Calculations on BaOsN2 [No. 122] (without spin polarization) with DFT-r2SCAN yield an atomic volume of 16 Å³/atom.
Calculations on CuMnF4 [P21/c] with DFT-r2SCAN yield an atomic volume of 12 Å³/atom.
Calculations on CaCo2Ge2 [No. 139] with DFT-PBE yield an atomic volume of 16 Å³/atom.
Calculations on Li3CuS2 [No. 115] with DFT-PBE yield an atomic volume of 15 Å³/atom.
Calculations on LaNiC2 [No. 109] with DFT-r2SCAN yield an atomic volume of 14 Å³/atom.
Calculations on KIr2S4 [No. 10] (without spin polarization) with DFT-PBE yield an atomic volume of 23 Å³/atom.
Calculations on TiVMn [No. 129] with DFT-r2SCAN yield an atomic volume of 14 Å³/atom.
With DFT-HSE06, we obtain for Cs2RbAsF6 [No. 225] an atomic volume of 22 Å³/atom.
With HSE06+D3, we obtain for NaCrBr3 [Pnma] an atomic volume of 24 Å³/atom.
Calculations on stibioclaudetite (SbAsO3) [No. 14] with r²SCAN+D4 yield an atomic volume of 16 Å³/atom. As measured, it has a volume of 16.22 Å³/atom (diffraction).
With DFT-r2SCAN, we obtain for NaMn2HO2 [Cc] an atomic volume of 13 Å³/atom.
Calculations on La2ZnSb4 [No. 115] with DFT-PBE yield an atomic volume of 29 Å³/atom.
With DFT-PBEsol, we obtain for CaNi2Si [No. 51] an atomic volume of 17 Å³/atom. Measurements on CaNi2Si (P63/mmc) find a volume of 17.16 Å³/atom (diffraction).
Calculations on NaFeO2 [No. 122] with r²SCAN+U+rVV10 yield an atomic volume of 13 Å³/atom. As measured, NaFeO2 (Pna21) has a volume of 13.60 Å³/atom (diffraction).
With DFT-r2SCAN, we obtain for Cu4NiO5 [C2/m] an atomic volume of 10 Å³/atom.
Calculations on Li3PtSn [No. 160] with DFT-r2SCAN yield an atomic volume of 16 Å³/atom.
Calculations on NiHg7OF [No. 12] with DFT-r2SCAN yield an atomic volume of 21 Å³/atom.
With DFT-PBE, we obtain for BaNdMn2O6 [No. 123] an atomic volume of 12 Å³/atom.
Calculations on Ba2NF [No. 66] with DFT-r2SCAN yield an atomic volume of 23 Å³/atom.
With DFT-PBE, we obtain for Sc3Ti2GeSi2 [No. 63] an atomic volume of 18 Å³/atom.
With DFT-r2SCAN, we obtain for NiCuZn2 [P4/mmm] an atomic volume of 12 Å³/atom.
Calculations on TlAlTe2 [No. 119] with r²SCAN+rVV10 yield an atomic volume of 32 Å³/atom.
With r²SCAN+U, we obtain for Na2VBr4 [No. 65] an atomic volume of 28 Å³/atom.
Calculations on Cs2RbHgF5 [No. 99] with DFT-r2SCAN yield an atomic volume of 23 Å³/atom.